Calculated properties

We ran LDA on Sc2InAl2N5 [R3m] and found that its a is 3.060 angstrom and its length of lattice vector c is 37.20 angstrom.
When CsI3 (cesium triiodide) [Pnma, #62] is calculated with PBEsol, the a is 10.84 angstrom, the b lattice parameter is 6.796 angstrom and the length of lattice vector c is 10.10 angstrom. As measured, CsI3 (Pnma) has a = 11.09, b = 6.86, c = 9.98 Å (diffraction, on the paper's own axes).
We ran PBE on a substitutional Ti impurity at the Hf site (TiHf) in NbTaHfC3 [P3m1, #156] (substituted fraction x = 1/4) and found that its a is 3.190 angstrom, its length of lattice vector c is 7.811 angstrom, its doped-site bond distance d_avg, averaged over the 6 nearest neighbours is 2.246 angstrom and its atomic volume change ΔΩ/Ω0 is -1.438 %.
We ran PBE on AlGaIn2Se6 [R3, #146] and found that its a is 6.743 angstrom, its length of lattice vector c is 18.32 angstrom, its calculated density is 5.525 g/cc, its mean nearest-neighbour distance is 2.610 angstrom and its mean separation ⟨d⟩ between selenium and its 4 closest neighbors is 2.709 angstrom.
We ran PBE on a substitutional Ga impurity at the Si site (Ga(Si)) (site 2 of 3) in V2Si3C5 [P3m1, #156] (substituted fraction x = 1/12) and found that its a is 3.137 angstrom, its length of lattice vector c is 12.94 angstrom, its doped-site bond distance d_avg, averaged over the 4 nearest neighbours is 2.019 angstrom and its atomic volume change ΔΩ/Ω0 is 0.913 %.
When a substitutional Mo impurity at the Nb site (MoNb) in Co4NbTa [F-43m, #216] (substituted fraction x = 1/4) is calculated with PBEsol, the a is 6.625 angstrom, the doped-site bond distance d_avg, averaged over the 16 nearest neighbours is 2.759 angstrom and the atomic volume change ΔΩ/Ω0 is -0.610 %.
When In5P3Sb2 [I-4m2, #119] is calculated with PBEsol, the a is 4.339 angstrom, the length of lattice vector c is 30.63 angstrom, the calculated density is 5.244 g/cc, the mean nearest-neighbour distance is 2.621 angstrom and the shortest interatomic distance is 2.581 angstrom.
When Al4CuRu [R-3m, #166] is calculated with LDA, the a is 4.046 angstrom, the length of lattice vector c is 20.12 angstrom, the calculated density is 4.758 g/cc, the mean nearest-neighbour distance is 2.480 angstrom and the shortest interatomic distance is 2.479 angstrom.
When BiAgO2 [R-3m, #166] is calculated with PBE, the a is 3.698 angstrom, the calculated density is 7.641 g/cc, the mean nearest-neighbour distance is 2.159 angstrom and the mean separation ⟨d⟩ between bismuth and its 6 closest neighbors is 2.414 angstrom.
When Ti substituting for Hf in HfO2 [P42/nmc] (under +0.5% of biaxial strain in the (001) plane, 1 in 8) is calculated with PBEsol, the a is 3.570 angstrom, the length of lattice vector c is 5.021 angstrom, the doped-site bond distance d_avg, averaged over the 4 nearest neighbours is 1.882 angstrom and the atomic volume change ΔΩ/Ω0 is -1.936 %.
When Cl substituting for Se (site 1 of 2) in Mg2SSe [P3m1] (1 in 8) is calculated with PBE, the a is 4.146 angstrom, the length of lattice vector c is 13.53 angstrom, the doped-site bond distance d_avg, averaged over the 4 nearest neighbours is 2.656 angstrom and the atomic volume change ΔΩ/Ω0 is 1.045 %.
We ran PBE on GeSi2C3 [P3m1, #156] and found that its a is 3.154 angstrom and its length of lattice vector c is 15.48 angstrom.
We ran PBEsol on GeSi3 [Cmcm, #63] and found that its a is 7.776 angstrom, its b lattice parameter is 10.98 angstrom and its length of lattice vector c is 3.892 angstrom.
We ran PBEsol on oldhamite (calcium sulfide) and found that its a is 5.641 angstrom. Measurements on it find a = 5.697 Å.
When a 2D slab of SnGeSe4 is calculated with PBE, the a is 3.753 angstrom, the b lattice parameter is 6.512 angstrom, the mean nearest-neighbour distance is 2.629 angstrom, the thickness d from the bottommost to the topmost atom is 3.144 angstrom and the mean separation ⟨d⟩ between germanium and its 6 closest neighbors is 2.617 angstrom.
We ran PBEsol on a substitutional P impurity at the Si site (PSi) (site 1 of 3) in Ge7Si3 [Cm, #8] (substituted fraction x = 1/9) and found that its a is 6.883 angstrom, its b lattice parameter is 3.974 angstrom, its length of lattice vector c is 16.30 angstrom, its doped-site bond distance d_avg, averaged over the 4 nearest neighbours is 2.424 angstrom and its atomic volume change ΔΩ/Ω0 is 0.241 %.
We ran PBE on Mn at a substitutional site (MnGe) (site 1 of 2) in R8 germanium [R-3, #148] (doped with 2.5% manganese and biaxially strained by +2.4% in the (0001) plane) and found that its a is 10.26 angstrom, its length of lattice vector c is 5.817 angstrom, its doped-site bond distance d_avg, averaged over the 4 nearest neighbours is 2.566 angstrom and its atomic volume change ΔΩ/Ω0 is -1.182 %.
When RuCoAl2 [P4/mmm] is calculated with PBEsol, the a is 2.919 angstrom, the length of lattice vector c is 5.806 angstrom, the calculated density is 7.184 g/cc, the mean nearest-neighbour distance is 2.510 angstrom and the shortest interatomic distance is 2.496 angstrom.
When cubic Mn3Ga [Fm-3m] is calculated with PBE (remark: not the ground state), the a is 5.751 angstrom. In the lab, Mn3Ga (D0_3, Fm-3m) shows a = 5.91 Å (cubic, out-of-plane parameter, film on V (001)).
We ran LDA on a substitutional Sb impurity at the As site (SbAs) (site 3 of 5) in Al6PAs5 [Cm, #8] (substituted fraction x = 1/10) and found that its a is 20.75 angstrom, its b lattice parameter is 3.997 angstrom, its length of lattice vector c is 6.925 angstrom, its doped-site bond distance d_avg, averaged over the 4 nearest neighbours is 2.574 angstrom and its atomic volume change ΔΩ/Ω0 is 2.187 %.
We ran PBE on a substitutional Ag impurity at the Ni site (AgNi) (site 2 of 3) in Ni3PdFe2Ru2 [P4mm, #99] (Ag doping level: 16.7%) and found that its a is 2.608 angstrom, its length of lattice vector c is 15.21 angstrom, its doped-site bond distance d_avg, averaged over the 12 nearest neighbours is 2.686 angstrom and its atomic volume change ΔΩ/Ω0 is 3.312 %.
We ran PBEsol on a substitutional Pb impurity at the Ag site (PbAg) in BiAgCs2F6 [Fm-3m, #225] (substituted fraction x = 1/4) and found that its a is 9.423 angstrom, its doped-site bond distance d_avg, averaged over the 6 nearest neighbours is 2.414 angstrom and its atomic volume change ΔΩ/Ω0 is 3.440 %.
We ran PBEsol on NaBiHf2O6 [Amm2] and found that its a is 8.189 angstrom, its b lattice parameter is 5.710 angstrom, its length of lattice vector c is 5.895 angstrom, its calculated density is 8.254 g/cc, its mean nearest-neighbour distance is 2.076 angstrom and its mean separation ⟨d⟩ between sodium and its 20 closest neighbors is 3.224 angstrom.
When a substitutional Al impurity at the Si site (AlSi) in GeSiO4 [Cmmm, #65] (-1.5% (001) epitaxial strain ({001} in tetragonal indexing), dopant fraction 1/8) is calculated with PBEsol, the a is 5.971 angstrom, the b lattice parameter is 6.037 angstrom, the length of lattice vector c is 2.823 angstrom, the doped-site bond distance d_avg, averaged over the 6 nearest neighbours is 1.869 angstrom and the atomic volume change ΔΩ/Ω0 is 0.539 %.